YbAu3 (Pmmn): theory against experiment

Volume. Calculations give 18.96 Å³/atom with DFT-r2SCAN, 19.18 Å³/atom with r²SCAN+rVV10, 19.75 Å³/atom with MACE-MPA-0 (machine-learned potential) and 18.89 Å³/atom with DFT-PBEsol. Experiment gives 18.70 Å³/atom (diffraction).